r2SCAN+U gives O3-sodium cobalt oxide a density of 5.08 g cm⁻³ and a formation energy with respect to competing phases of -68 meV per atom. r2SCAN+rVV10 gives CaGa$_{2}$Ge$_{2}$As$_{2}$ in #166 a density of 4.98 g cm⁻³ and a cohesive energy E$_{c}$ of 3.78 eV/atom. r2SCAN+rVV10 predicts that CdAlBiTe in R3m has a total magnetic moment per atom of 0.00 μB/atom. r²SCAN predicts that Hf$_{3}$Be$_{4}$C$_{5}$ in #166 has an electrical resistivity at 300 K of 14.9 μΩ cm. r²SCAN gives Zr$_{3}$Pt$_{3}$Sb$_{4}$ in #220 a static k value of 42.3. r2SCAN+rVV10 gives PdPt$_{2}$P$_{6}$ in #58 an incompressibility of 176 GPa. r2SCAN+U gives beta-Sr$_{2}$VO$_{4}$ an average volume per atom of 14.7 Å^3/atom. In the lab, Sr2VO4 (I4/mmm) shows a volume of 13.22 Å³/atom (diffraction). r²SCAN gives the (110) surface plane of SrLaAlTiO$_{6}$ in #216 (another cut of the same face) (remark: may be polar) a surface energy per unit area of 4.16 J m-2. r²SCAN predicts that the (102) surface plane of ZnGeTe$_{2}$ in #122 has a surface energy per unit area of 0.11 J m-2. Meep, on r2SCAN+rVV10 with the gap of HSE06 predicts that Si2SbAs3 in Pbam has an extinction ratio of the wire grid at 365 nm of 39.5 dB and a wire-grid polarizer transmittance at 365 nm of 55 %. HSE06+D3 gives SbSiSe$_{3}$ in #148 a calculated energy band gap of 0.82 eV. r²SCAN predicts that lanthanum gadolinium oxide (LaGdO$_{3}$) in #33 (remark: without LO-TO splitting) has a top zone-centre optical mode of 581 cm⁻¹.